Li<sub>3</sub>Ag<sub>3</sub>NAs (P3m1) by MACE-MPA-0 (machine-learned potential) (remark: without LO-TO splitting) -> highest-frequency Γ mode without LO–TO splitting 470 1/cm
Zn3InAlO6 (R3m), -1% uniaxial strain along [0001] by DFT (r2SCAN) (remark: without LO-TO splitting) -> highest-frequency Γ mode without LO–TO splitting 712 1/cm
Nb2CN (R-3m), +1.6% uniaxial strain along [0001] by DFT (PBE) (remark: without LO-TO splitting) -> highest-frequency Γ mode without LO–TO splitting 669 1/cm
ordered Si<sub>0.5</sub>Ge<sub>0.25</sub>Sn<sub>0.25</sub> (P3m1), +3% biaxial strain in the (0001) plane, other dimensions held by DFT (r2SCAN) (remark: without LO-TO splitting) -> highest-frequency Γ mode without LO–TO splitting 369 1/cm
HfB<sub>2</sub> (hafnium diboride) (P6/mmm), on the lattice of TaB2 by DFT (r2SCAN) (remark: without LO-TO splitting) -> highest-frequency Γ mode without LO–TO splitting 862 1/cm
TiZr<sub>2</sub>O<sub>6</sub> (Immm) by DFT (PBE) (remark: without LO-TO splitting) -> highest-frequency Γ mode without LO–TO splitting 640 1/cm
CuPt-ordered GaP<sub>0.5</sub>As<sub>0.5</sub> (R3m) by DFT (PBE) (remark: without LO-TO splitting) -> highest-frequency Γ mode without LO–TO splitting 337 1/cm
melonite (nickel ditelluride), -2% uniaxial strain along [0001] by DFT (LDA) (remark: without LO-TO splitting) -> highest-frequency Γ mode without LO–TO splitting 227 1/cm
zincblende mercury selenide by MACE-MPA-0 (machine-learned potential) (remark: without LO-TO splitting) -> highest-frequency Γ mode without LO–TO splitting 104 1/cm [observed: highest zone-centre phonon = 133 cm⁻¹ (90 K, Raman scattering)]
InBAl<sub>2</sub>Sb<sub>4</sub> (Pmm2) by PET-OMAD-S (machine-learned potential) (remark: without LO-TO splitting) -> highest-frequency Γ mode without LO–TO splitting 511 1/cm
GaAlSb2 (P-4m2) by MACE-MPA-0 (machine-learned potential) (remark: without LO-TO splitting) -> highest-frequency Γ mode without LO–TO splitting 285 1/cm
ordered Mg<sub>1.5</sub>Cd<sub>0.5</sub>CuTe<sub>3</sub> (Pm) by SevenNet-l3i5 (machine-learned potential) (remark: without LO-TO splitting) -> highest-frequency Γ mode without LO–TO splitting 246 1/cm
Hf<sub>2</sub>PtNiSn<sub>2</sub> (R3m) by MACE-MPA-0 (machine-learned potential) (remark: without LO-TO splitting) -> highest-frequency Γ mode without LO–TO splitting 215 1/cm
β-gallium nitride by PET-OMat-S (machine-learned potential) (remark: without LO-TO splitting) -> highest-frequency Γ mode without LO–TO splitting 513 1/cm [observed: highest zone-centre phonon = 552 cm⁻¹]
RuCo2IrSi8 (Pmmm) by MACE-MPA-0 (machine-learned potential) (remark: without LO-TO splitting) -> highest-frequency Γ mode without LO–TO splitting 361 1/cm
scheelite-type NaO4I (I41/a), +3% biaxial strain in the (001) plane by DFT (PBE) (remark: without LO-TO splitting) -> highest-frequency Γ mode without LO–TO splitting 794 1/cm [observed: unstrained NaO4I (I41/a): highest zone-centre phonon = 847.3 cm⁻¹ (powder, 293 K, Raman)]